| crystal | space group | system | method | remark | result | observed |
|---|---|---|---|---|---|---|
| NaLiS | P6_3/mmc, #194 | - | r2SCAN+rVV10 | - | frequency of the softest optical mode at the Brillouin-zone center 87 cm⁻¹; maximum zone-center phonon frequency with LO-TO splitting 517 cm⁻¹; average frequency ω_avg of the polar lattice vibrations 95 cm⁻¹ | - |
| BaPtP | P213 | wavelength: 532, thickness: 10 | PBEsol, from the optical spectrum | - | ħω_p (Drude) 1.75 eV | - |
| LiMg2Bi | Fm-3m, #225 | - | r2SCAN, for the best-conducting or the mean polarisation | above a zero of ε1 at 0.58 eV that is too damped to count | ħω_p of the lowest plasmon (most conductive polarisation or polarisation average) 11.27 eV | - |
| PbTeI6 | R-3, #148 | - | rev-vdW-DF2 | - | mass per unit volume 5.47 g/cm3; signed distance to the hull of all other phases (positive above) 46 meV per atom | - |
| TlSbO3 | Fd-3m | - | r2SCAN+rVV10 | without LO-TO splitting | maximum zone-center phonon frequency (no LO-TO splitting) 764 cm⁻¹ | - |
| ZrMnAs | P-62m, #189 | - | r2SCAN meta-GGA | - | net magnetization 0.00 μB per atom | - |
| Li7Ir2Pb | Cmmm, #65 | element: Li | PET-MAD, harmonic (on a structure that the potential relaxed and DFT didn't) | - | lowest Γ-point optical phonon frequency from a machine-learned potential (negative if imaginary) 31 cm⁻¹; ML-potential frequency of the top Gamma-point phonon excluding the LO shift 450 cm⁻¹; lowest phonon frequency at cell-doubling wavevectors from a machine-learning potential (negative if imaginary) 25 cm⁻¹; most negative phonon frequency (MLIP, 0 if no imaginary modes) 0 cm⁻¹; upper limit of the phonon spectrum predicted by an ML potential 462 cm⁻¹; ⟨ωph⟩ (ML potential) 246 cm⁻¹ | - |
| SnMoO4 | I41/a | - | r2SCAN, averaged at 300 K | - | average effective mass of holes 1.03 m_0 | - |
| RbAu | P42/mmc | - | r2SCAN meta-GGA | - | mean atomic volume 39.0 Å³ per atom | RbAu (Pm-3m): volume 34.41 Å³/atom (293 K, diffraction) |
| Hg3SnF6 | Pa-3, #205 | - | HSE06 hybrid DFT | - | calculated direct band gap 2.99 eV | - |
| Ge2TeSe | P6_3mc, #186 | - | r2SCAN+rVV10 | - | mass per unit volume 5.62 g/cm3; signed distance to the hull of all other phases (positive above) 14 meV per atom; cohesive energy Ec 3.47 eV/atom | - |
| CaGeI4 | P2_1/m, #11 | - | optB88-vdW | - | mass per unit volume 4.49 g/cm3 | - |
| Cs2GeSe4 | C2/m, #12 | - | r2SCAN+rVV10 | - | mass per unit volume 4.36 g/cm3; signed distance to the hull of all other phases (positive above) -18 meV per atom; cohesive energy Ec 3.29 eV/atom | Cs2GeSe4 (monoclinic): density 4.34 g/cm³ (single crystal, calculated from X-ray cell) |
| LiBa4O3 | R-3m | - | r2SCAN meta-GGA | - | net magnetization 0.00 μB per atom | - |
| Ag2InRhF8 | P-1, #2 | - | r2SCAN+rVV10 | - | mass per unit volume 5.75 g/cm3; signed distance to the hull of all other phases (positive above) 40 meV per atom; cohesive energy Ec 3.75 eV/atom | - |
| CaPbTi2O6 | Amm2, #38 | - | r2SCAN+rVV10 | - | orientation-averaged dn/dp 28.87 10⁻³ per GPa; largest stress-optical coefficient 7.6 per TPa; maximum acousto-optical figure of merit n⁶p²/(ρv³) for longitudinal sound waves 31.92 10⁻¹⁵ s³/kg; max. Brillouin FOM (n⁷p²/ρv) 818.5 10⁻⁹ m² s/kg | - |
| ScHfI6 | R-3, #148 | - | r2SCAN+rVV10 | - | spin polarization P of the electric current (P < 0 for minority spin) 0.0 %; rms Fermi velocity 5.50 10⁵ m/s; minimum directional plasma frequency 0.23 eV; ρ0λ 92.6 10⁻¹⁶ Ω m²; resistivity–mean free path product along the most favorable axis 31.3 10⁻¹⁶ Ω m²; ωp,max 2.94 eV | - |
| Hf3Mo3SiAs2 | P-62m, #189 | - | r2SCAN meta-GGA | - | mass per unit volume 11.12 g/cm3; signed distance to the hull of all other phases (positive above) -17 meV per atom; cohesive energy Ec 5.93 eV/atom; DOS at the Fermi level 0.51 per eV per atom | - |
| CuCoO2 delafossite | - | temperature: 300 | r2SCAN meta-GGA | - | phonon thermal conductivity κph in the direction where it is highest, from the Boltzmann equation with r2SCAN at room temperature 113.55 W/(m K); lowest directional κL at room temperature (r2SCAN) 108.9 W/(m K); highest-to-lowest directional ratio of lattice thermal conductivity κl at room temperature obtained by solving the BTE with r2SCAN force constants 1.04; κL (avg., isotopically pure, 300 K, r2SCAN-BTE) 113.11 W/(m K); average frequency-normalised phonon linewidth at room temperature (Boltzmann transport, r2SCAN) 1.3 %; r2SCAN BTE coherent share of κ_lat at room temperature 0.0 % | - |
| Tl2FeIF4 | P4/mmm, #123 | element: Fe | r2SCAN+U (U by linear response) | - | r2SCAN+U band gap (on-site term only, from r2SCAN linear response) 1.50 eV | - |
| tetragonal WSi2 | I4/mmm | - | PBEsol with the coupling to phonons | - | electronic specific heat coefficient γ 0.57 mJ/(mol K²) | - |
| KSbBr4 | P2/c, #13 | - | HSE06 hybrid DFT | - | calculated energy gap 3.55 eV | - |
| HfBeB | Pmmm, #47 | - | GGA-PBEsol | - | logarithmic average phonon frequency ω_log 31.2 meV; λL (clean limit) 44 nm; superconducting coherence length in the clean limit 384 nm; superconducting gap variation over the Fermi surface 44 %; λ × mean-squared phonon energy 1084 meV² | - |
| GaSeBr | P21/c | - | rev-vdW-DF2 | - | mean atomic volume 28.0 Å³ per atom | - |